With DFT-PBE, we obtain for the V_{Ti}^0 defect in KLaTi2O6 in No. 38 (periodic cell with 30 atoms) a net spin moment of the cell of 4 μB and a largest spin moment on one atom of 0.609 μB.
With MACE-MPA-0 (machine-learned potential), we obtain for the (11-20) surface of LiCuSn2 in P-3m1 (8.5 Å film) a surface energy of 0.57 J/m2.
With MACE-MPA-0 (machine-learned potential), we obtain for the Ag2PdO2(010) surface in No. 71 (slab thickness = 11.4 Å) a surface energy of 0.69 J/m2.
With PBE+D3(BJ), we obtain for MoTaSTe3 in P3m1 a lattice constant a of 3.470 Å and a lattice constant c of 13.25 Å.
Calculations on a two-dimensional structure of P-Cu2WS4 (layer count 1) with PBE+D3(BJ) yield an electron affinity of 4.05 eV.
Calculations on a neutral Ge vacancy (site 2 of 5) in Ge4Si in I-4m2 (50-atom cell, Si-rich) with DFT-PBEsol yield a defect formation energy of 2.91 eV.
Calculations on a neutral Al vacancy (site 3 of 6) in InAl6P7 in Cm (42-atom cell, from the pure elements) with MACE-MPA-0 (machine-learned potential) yield a defect formation energy of 3.98 eV.
With DFT-PBE, we obtain for the V_{O}^0 defect (next to 1 Hf) in Pb2HfTiO6 in No. 99 (30-atom supercell, elemental reference states) a defect formation energy of 4.93 eV.
With hybrid DFT (HSE06), we obtain for MgZnSe2 in P3m1 a computed widest gap near the Fermi level of 2.833 eV and a computed gap between filled and empty levels of 2.833 eV.
With MACE-MPA-0 (machine-learned potential), we obtain for Mg2TiSnO6 in R3 a transverse speed of sound in a polycrystal of 4.042 km/s and an elastic Debye temperature of 599.7 K.
With revPBE+D3, we obtain for BiSbSeTe2 in No. 160 (remark: doubtful: the gap is so narrow that the bands may be inverted) a hole mass (harmonic mean over directions) of 0.067 m_e.
With DFT (r2SCAN), we obtain for the (110) surface of FeCo2Ni3 in P4mm (3.5 Å film) (remark: doubtful: it includes the strain energy of another functional's geometry) a surface energy of 2.45 J/m2.
With DFT-PBE, we obtain for the V_{Nb}^0 defect in Li2TaNbO6 in No. 146 (40-atom supercell, elemental reference states) a defect formation energy of 16.00 eV.
With PET-OMat-S (machine-learned potential), we obtain for a neutral Li vacancy (13-fold site) in Li2Si in R-3m (24-atom cell, Si-rich) a defect formation energy of 0.77 eV.
With r2SCAN+D3(BJ), we obtain for a two-dimensional structure of ZrSn2PtSe8 in No. 10 (layer count 1) an electron affinity of 5.46 eV.
In experiments on the (110) surface of ZnTe (F-43m), the ionisation energy is 5.76 eV ((110) face). With hybrid DFT (HSE06), we obtain for the (110) surface of ZnTe in F-43m (17.2 Å film) an ionization energy of 5.63 eV.
Calculations on a two-dimensional structure of γ-HAlO2 in No. 36 (2-layer slab) with r2SCAN+rVV10 yield an ionization energy of 6.06 eV.
Calculations on C substituting for N (site 2 of 4) in GeSi2N4 in Cc (1 in 16) with DFT-PBE yield a net spin moment of the cell of 0.998 μB and a largest spin moment on one atom of 0.342 μB.
With r2SCAN+rVV10, we obtain for the Pb_{Ge} defect (next to 6 Ni and 2 Si) in PdNi7Ge4Si4 in No. 6 (x_Pb = 25%) a density of states within about 0.4 eV of the Fermi level of 0.319 states/eV per atom.
Calculations on VZrTiN3 in No. 156 with RPBE yield a density of states within about 0.4 eV of the Fermi level of 0.520 states/eV per atom.
As measured, SiO2 (amorphous) has an ionisation energy of 9.4 eV. With DFT (r2SCAN), we obtain for the SiO2(100) surface in No. 33 (slab thickness = 12.7 Å) an ionization energy of 7.19 eV.
With PET-MAD-S 1.6 (machine-learned potential), we obtain for the As_{P}^0 defect (site 2 of 2) in Ga3AlP2As2 in No. 160 (32-atom supercell, elemental reference states) a defect formation energy of 0.15 eV.
In the lab, bulk Si3N4 (amorphous) shows a band gap of 5.0 eV (stoichiometric). With HSE06@PBE, we obtain for the β-Si3N4(0001) surface (slab thickness = 4.4 Å) a computed band gap of 2.61 eV.
Calculations on a two-dimensional structure of MnZnCl4 with hybrid DFT (HSE06) yield a net moment of 0.83 μB/atom.
Calculations on Hf3Sb2S3 in No. 189 with LAK (remark: doubtful: it includes the strain energy of another functional's geometry) yield an energy of formation of -0.99 eV/atom.
Calculations on Ba2SrZr2SnO9 in No. 65 with DFT-PBE (remark: doubtful) yield a hole mass (harmonic mean over directions) of 1.264 m_e.
Calculations on MgZn2CdO4 in No. 6 with DFT (LDA) (remark: doubtful: it includes the strain energy of another functional's geometry) yield an energy of mixing from MgZn3O4 and MgCd3O4 in the Amm2 structure of 25.79 meV/atom.
Calculations on the (100) surface of PtAuSn8 in C222 (12.9 Å film) with optB86b-vdW (remark: doubtful: the cells may differ in a second way, such as a distortion that only some of them made, so their differences needn't come from the stated change) yield a work function of 4.33 eV.
Calculations on La3AgAu3Sn4 in Cm with DFT-PBEsol yield a density of states within about 0.4 eV of the Fermi level of 0.305 states/eV per atom and an energy of mixing from La3Ag4Sn4 and La3Au4Sn4 in the C2/m structure of -8.248 meV/atom.
Calculations on the V_{La}^0 defect in ThCr2Si2-type LaCo2P2 (25-atom supercell, elemental reference states) with DFT (r2SCAN) (remark: doubtful: it includes the strain energy of another functional's geometry) yield a defect formation energy of 3.69 eV.
With rev-vdW-DF2, we obtain for the W_{Mo} defect in MoNbTe4 in No. 187 (sublattice concentration 1/4) (remark: doubtful) a lattice constant c of 13.82 Å.
Calculations on La4MnFeCo2Si4 in No. 121 with DFT (r2SCAN) (remark: doubtful: it includes the strain energy of another functional's geometry) yield an energy of formation of -0.53 eV/atom.